Calculated properties

When hexagonal zirconium monoxide in P-62m (+0.8% uniaxial deformation along [1-100]) is calculated with DFT-HSE06 (remark: without LO-TO splitting), the top zone-centre optical mode is 530 cm⁻¹.
We ran DFT-r2SCAN on Ta6NiPt3 in Amm2 (+1.5% biaxial strain in the (100) plane) (remark: without LO-TO splitting) and found that its top zone-centre optical mode is 182 cm⁻¹.
When zirconia in C2/m (lattice parameters set to SnO2 values) is calculated with DFT-PBEsol (remark: without LO-TO splitting), the top zone-centre optical mode is 783 cm⁻¹. Measurements on unstrained ZrO2 (monoclinic, P21/c) find a highest zone-centre phonon of 757 cm⁻¹ (highest Raman-active mode, Raman spectroscopy).
When chalcopyrite copper gallium diselenide (biaxial ε∥ = +1%, (100) plane) is calculated with DFT-r2SCAN (remark: without LO-TO splitting), the top zone-centre optical mode is 243 cm⁻¹. Experimentally, unstrained CuGaSe2 (chalcopyrite, I-42d) has a highest zone-centre phonon of 273 cm⁻¹ (single crystal, E mode, Raman).
When BaCaBiF in P4/nmm is calculated with DFT-r2SCAN (remark: without LO-TO splitting), the top zone-centre optical mode is 221 cm⁻¹.
We ran PET-OMAD-S (machine-learned potential) on BaInP in P3m1 (remark: without LO-TO splitting) and found that its top zone-centre optical mode is 222 cm⁻¹.
We ran PET-OMat-S (machine-learned potential) on NbMoAl10 in P312 (remark: without LO-TO splitting) and found that its top zone-centre optical mode is 373 cm⁻¹.
When Sc4La3BiO12 in P1 (biaxial ε∥ = -2%, (001) plane) is calculated with DFT-r2SCAN (remark: without LO-TO splitting), the top zone-centre optical mode is 715 cm⁻¹.
When Cu2ZnSnS2Te2 in Fmm2 (at 8 GPa) is calculated with DFT-r2SCAN (remark: without LO-TO splitting), the top zone-centre optical mode is 340 cm⁻¹.
When Ba2SrMg2Sb4 in C2/m (lattice parameters set to Ba2SrMg2As4 values) is calculated with DFT-PBEsol (remark: without LO-TO splitting), the top zone-centre optical mode is 300 cm⁻¹.
When LiTaRuSn in F-43m is calculated with PET-MAD-S 1.6+D3(BJ) (machine-learned potential) (remark: without LO-TO splitting), the top zone-centre optical mode is 419 cm⁻¹.
When LuCo2Ge2 in I4/mmm (uniaxial strain ∥ [001]: +3%, transverse dimensions constant) is calculated with DFT-PBEsol (remark: without LO-TO splitting), the top zone-centre optical mode is 308 cm⁻¹.
We ran DFT-PBEsol on KHg2GaTe4 in I-42m (remark: without LO-TO splitting) and found that its top zone-centre optical mode is 214 cm⁻¹.
We ran MACE-MPA-0 (machine-learned potential) on Al2BiSbTe4 in P2/m (at 2 GPa) (remark: doubtful: it relaxed to a cell whose proportions differ from the given one's by over 8%; without LO-TO splitting) and found that its top zone-centre optical mode is 251 cm⁻¹.
When Li2InAlSeS3 in P1 (+1.6% biaxial strain in the (001) plane, other dimensions held) is calculated with DFT-PBEsol (remark: without LO-TO splitting), the top zone-centre optical mode is 418 cm⁻¹.
When zircon-type ZrSiO4 is calculated with DFT-PBEsol (remark: without LO-TO splitting), the top zone-centre optical mode is 999 cm⁻¹. As measured, it has a highest zone-centre phonon of 1008 cm⁻¹ (zircon, tetragonal, Raman spectroscopy).